formula, symmetry, system, experiment, theory, remark, result
Co4LaP12, Im-3, -, -, DFT-PBE, -, volume 14.1 Å³ per atom
AlIr3, Pm-3m, -, -, DFT-PBEsol, -, energy of formation -0.31 eV per atom
AlBiLa2O6, C2/m, -, -, DFT-PBEsol, -, hole mass (harmonic mean over directions) 2.019 m_e
WNbSSe3, P3m1, biaxially strained by +1% in the (0001) plane, -, vdW-DF, -, density of states within about 0.2 eV of the Fermi level 0.512 states/eV per atom
W2MoS6, -, "sheet, +4.8% uniaxial strain along a shortest lattice vector", -, DFT-PBEsol, -, "hole mass (harmonic mean over directions) 2.180 m_e; energy relative to the unstrained cell 24.94 meV/atom; uniaxial stress, positive in tension 5.593 N/m"
delta-Ni3Nb, -, biaxially strained by +1.2% in the (010) plane, unstrained Ni3Nb (Pmmn): volume = 12.32 Å³/atom (diffraction), DFT-PBEsol, -, volume 12.1 Å³ per atom
cubic cesium lead bromide, -, -, -, DFT (LDA), -, energy of formation -1.50 eV per atom
InBi3S3Se3, R3m, biaxially strained by +2% in the (001) plane, -, DFT (LDA), doubtful: the gap is so narrow that the bands may be inverted, mean electron mass 0.20 electron masses
platinum disulfide (PtS2), P-3m1, -, volume = 18.26 Å³/atom (diffraction), DFT (LDA), -, volume 16.4 Å³ per atom
BiHgCa, F-43m, with the lattice vectors of CaAuBi, -, DFT-r2SCAN, without LO-TO splitting, top optical phonon 180 cm⁻¹
InScBN3, P-3m1, -, -, rev-vdW-DF2, -, calculated band gap 0.66 eV
HfW2MoN4, P-3m1, +2.4% biaxial strain in the (11-20) plane, -, DFT-r2SCAN, -, strain normal to the (11-20) plane -1.628 %
tetragonal hafnium oxide, -, biaxially strained by -1.5% in the (110) plane, "unstrained HfO2 (monoclinic, P21/c): smallest direct gap = 5.61 eV (powder, 300 K, diffuse reflectance)", GW (G0W0 from LDA), -, calculated smallest direct gap 6.461 eV
Sn2GeTe3, P-3m1, +5.4% shear strain between [1-100] and [11-20], -, DFT-PBE, -, mean distance to the nearest neighbour 3.066 Å; shortest distance from Ge to its first shell of neighbours 2.993 Å; longest distance from Ge to its first shell of neighbours 3.097 Å
NbW2MoSe8, P-6m2, -1.5% biaxial strain in the (0001) plane, -, PBE+D3(BJ), -, "density of states within about 0.4 eV of the Fermi level 0.233 states/eV per atom; energy relative to the unstrained cell 6.524 meV/atom; mean in-plane stress, positive in tension -3.440 GPa"
zirconia (ZrO2), P4_2/nmc, "uniaxial [001] strain of +3%, laterally clamped", "ZrO2 (tetragonal, P42/nmc): smallest direct gap = 5.87 eV (film, nanostructure, 5 nm layers in Al2O3 nanolaminate, Al2O3 absorption subtracted, optical transmission and reflection)", HSE06@PBE, -, calculated smallest direct gap 6.233 eV